Calculated properties

1. epsilon-GaSe, Ga-site Mg (Mg_Ga) (site 1 of 2), 1 out of 16: r²SCAN+D3(BJ) calculated widest band gap in the vicinity of the Fermi level 1.009 eV, calculated electronic gap between occupied and empty levels 0.000 eV [experiment: undoped GaSe (P-6m2): band gap = 2.0 eV (300 K)]
2. Al3In2P5 in I-4m2, P-site Sn (Sn_P) (next to 4 In), 1 out of 25: HSE06 calculated widest band gap in the vicinity of the Fermi level 1.403 eV, calculated electronic gap between occupied and empty levels 0.000 eV, total spin moment m_s of the cell 1 Bohr magnetons, largest local magnetic moment (spin contribution) 0.172 Bohr magnetons
3. ZrCu2S3, neutral Cu-on-S antisite defect (Cu_S) (next to 3 Cu and 1 Zr) in a sheet, calculated in a cell of 36 atoms: HSE06 calculated widest band gap in the vicinity of the Fermi level 1.393 eV, calculated electronic gap between occupied and empty levels 0.470 eV, total spin moment m_s of the cell 1 Bohr magnetons, largest local magnetic moment (spin contribution) 0.192 Bohr magnetons
4. H4MnPO5F in P-1, neutral H monovacancy (V_H) (site 2 of 4), calculated in a cell of 24 atoms: HSE06 (remark: doubtful) calculated widest band gap in the vicinity of the Fermi level 2.485 eV
5. ZnCd4S3Se2 in Cm, neutral Se monovacancy (V_Se) (next to 4 Cd), calculated in a cell of 30 atoms: DD-RSH-CAM calculated widest band gap in the vicinity of the Fermi level 2.617 eV, calculated electronic gap between occupied and empty levels 2.617 eV
6. Al5GaSb6 in R3, Ga-site Sn (Sn_Ga), 1 out of 4: LDA calculated widest band gap in the vicinity of the Fermi level 0.632 eV, calculated electronic gap between occupied and empty levels 0.000 eV
7. InAgSe2 in R-3m, Ag-site As (As_Ag), 1 out of 13: HSE06 calculated widest band gap in the vicinity of the Fermi level 0.306 eV, calculated electronic gap between occupied and empty levels 0.000 eV [experiment: undoped InAgSe2 (I-42d): band gap = 1.2 eV]
8. zincblende BeTe: r2SCAN calculated widest band gap in the vicinity of the Fermi level 2.376 eV, calculated electronic gap between occupied and empty levels 2.376 eV [experiment: band gap = 2.8 eV (indirect)]
9. Ga7AlP6As2 in Cmm2, B substituting for Ga (site 5 of 5), 14.3% B: evGW@r²SCAN calculated widest band gap in the vicinity of the Fermi level 1.667 eV, calculated electronic gap between occupied and empty levels 1.667 eV
10. spinel Ge3N4, N-site Cl (Cl_N), 12.5% Cl-doped: mBJ calculated widest band gap in the vicinity of the Fermi level 0.250 eV, calculated electronic gap between occupied and empty levels 0.250 eV
11. geikielite (MgTiO3) in R-3, Pb substituting for Ti, 1 in 8: LC-ωPBE calculated widest band gap in the vicinity of the Fermi level 10.03 eV, calculated electronic gap between occupied and empty levels 10.03 eV [experiment: undoped MgTiO3 (R-3): band gap = 3.7 eV (298 K)]
12. Bi2SrO6 in P-31m, O-site S (S_O), 1 out of 18: DD-r²SCANH calculated widest band gap in the vicinity of the Fermi level 2.743 eV, calculated electronic gap between occupied and empty levels 2.743 eV [experiment: undoped Bi2SrO6 (P-31m): optical gap = 2.0 eV (diffuse reflectance)]
13. ilmenite-type TiNiO3: HSE06 (remark: not the ground state) calculated widest band gap in the vicinity of the Fermi level 3.940 eV, calculated electronic gap between occupied and empty levels 3.940 eV, largest local magnetic moment (spin contribution) 1.713 Bohr magnetons [experiment: ordered moment = 2.25 μB (ilmenite, for Ni)]
14. BeMgSi2As4 in I-4, neutral Mg-on-Be antisite defect (Mg_Be), calculated in a cell of 64 atoms: vdW-DF2 calculated widest band gap in the vicinity of the Fermi level 1.335 eV, calculated electronic gap between occupied and empty levels 1.335 eV
15. AlZn2AgS4 in I-42m, Zn-site Cd (Cd_Zn), 1 out of 8: HSE12s calculated widest band gap in the vicinity of the Fermi level 3.151 eV, calculated electronic gap between occupied and empty levels 3.151 eV
16. Zn4SSe3 in P3m1: MS0 calculated widest band gap in the vicinity of the Fermi level 1.833 eV, calculated electronic gap between occupied and empty levels 1.833 eV